DFT results

Within PBEsol+D3, ordered Cd$_{0.5}$Zn$_{0.5}$Se in P3m1, no. 156 is found to have a K$_0$ of 63 GPa. ordered Ba$_{0.5}$Ca$_{0.5}$SnO$_3$ in Fm-3m, no. 225 (constrained to the BaCaTi$_2$O$_6$ lattice) was studied in MACE-MPA-0 (machine-learned potential), where its K$_0$ equals 253 GPa. Li$_4$InH$_4$ in I4/m, no. 87 was studied in PET-OMat-S (machine-learned potential), where its K$_0$ equals 37 GPa. Within WC, InP is found to have a K$_0$ of 68 GPa. As measured, it has a bulk modulus of 71 GPa (from measured elastic constants). B$_2$SbAs in P-4m2, no. 115 (constrained to the B$_2$SbP lattice) was studied in PET-OMat-S (machine-learned potential), where its K$_0$ equals 153 GPa. Li$_4$SrSe$_2$I$_2$ in P4/mmm, no. 123 was studied in PBE+D3, where its K$_0$ equals 25 GPa. TiSi$_5$N$_8$ in I-4, no. 82 was studied in GFN1-xTB (tight binding), where its K$_0$ equals 200 GPa. Within RPBE, Au in Fm-3m is found to have a K$_0$ of 122 GPa. In the lab, Au (Fm-3m) shows a bulk modulus of 167 GPa (fcc, ultrasonic). Nb2AsP in Imm2 was studied in PET-OMAD-S (machine-learned potential), where its K$_0$ equals 167 GPa. Within PBE, hexagonal WSi$_2$ is found to have a K$_0$ of 221 GPa. Experimentally, WSi2 (I4/mmm) has a bulk modulus of 222 GPa. Na4RuPtSb4 in C2/m was studied in PBE, where its K$_0$ equals 30 GPa. Within PET-MAD-S 1.6 (machine-learned potential), NaHgP in P6$_3$mc, no. 186 is found to have a K$_0$ of 30 GPa.